DFT results

1. CuPt-ordered InSb0.5As0.5: r²SCAN+D3(BJ) density of states within about 0.2 eV of the Fermi energy 0.016 states/eV per atom
2. intermetallic Ag4PdAuSn2 (Pm): SevenNet-l3i5 (machine-learned potential) ΔHf -0.12 eV atom⁻¹
3. ordered Zr0.5Ti0.5O2 (C2/m), -1% biaxial strain parallel to (001): DFT-PBE first-shell Ti bond distance (max.) 2.007 Å, strain along the (001) plane normal 1.027 %
4. CdZn3S4 (Cm), at 12 GPa: HSE06@PBE calculated lowest direct bandgap 3.244 eV; vs experiment: Cd0.25Zn0.75S (alloy, P63mc): band gap 3.2 eV (film, optical absorption)
5. orthorhombic B3Ni4, -3% biaxial strain parallel to (001): DFT-PBEsol cell volume per atom 7.9 Å^3/atom; vs experiment: unstrained B3Ni4 (Pnma): volume 8.36 Å³/atom (diffraction)
6. Cu2GaVSe4 (copper gallium vanadium selenide) (I-4), same cell size and shape as Cu2GaAlSe4: DFT-PBEsol average nearest-neighbor distance 2.395 Å, average V-site bond length (4 nearest neighbors) 2.413 Å
7. ZnInAlO4 (zinc indium aluminum oxide) (Imma), -4.5% [010] uniaxial strain: GLLB-SC (remark: doubtful) hole effective mass mh* harmonically averaged over directions 2.220 m_e
8. InGaZnO4 (IGZO) (R3m): SevenNet-l3i5 (machine-learned potential) ΔHf -1.64 eV atom⁻¹
9. intermetallic Cd2Bi (P6/mmm): DFT-PBEsol density of states within about 0.2 eV of the Fermi energy 0.491 states/eV per atom, avg. Fermi velocity vF 9.327 10⁵ m/s
10. intermetallic AgCuPdSn (R3m), at 12 GPa: DFT (r2SCAN) ΔV/V -7.654 %
11. NiO (nickel oxide), freestanding sheet, biaxially strained in plane by -0.75%: HSE03 (remark: doubtful: the cells may be in different spin or electronic states, so their differences needn't come from the stated change) net magnetic moment μ 0.01 μB per atom
12. RuCo2NiSi8 (P2/m): MACE-MPA-0 (machine-learned potential) cell volume per atom 13.6 Å^3/atom
13. tellurium-I: PBE+D4 lowest q = 0 optical phonon frequency ν_opt (minus sign if imaginary) 82.17 1/cm
14. high quartz (silica), +1.5% biaxial strain parallel to (11-20): non-SCC DFTB (tight binding) total energy per atom referenced to zero strain 3.969 meV/atom, average in-plane stress (σxx + σyy)/2 (tensile > 0) 3.265 GPa
15. Al3AsP2 (Pmm2), [001], [100] shear strain component = +2.4%: DFT-PBE calculated lowest direct bandgap 1.403 eV
16. ordered In0.6Al0.4As0.6Sb0.4 (R3m): DFT (r2SCAN) ΔHf -0.34 eV atom⁻¹